In experiments on TiS (R-3m), the volume is 14.86 Å³/atom (diffraction). At the PET-OMat-S (machine-learned potential) level, TiS in P-6m2 shows a mean atomic volume of 15 A^3/atom.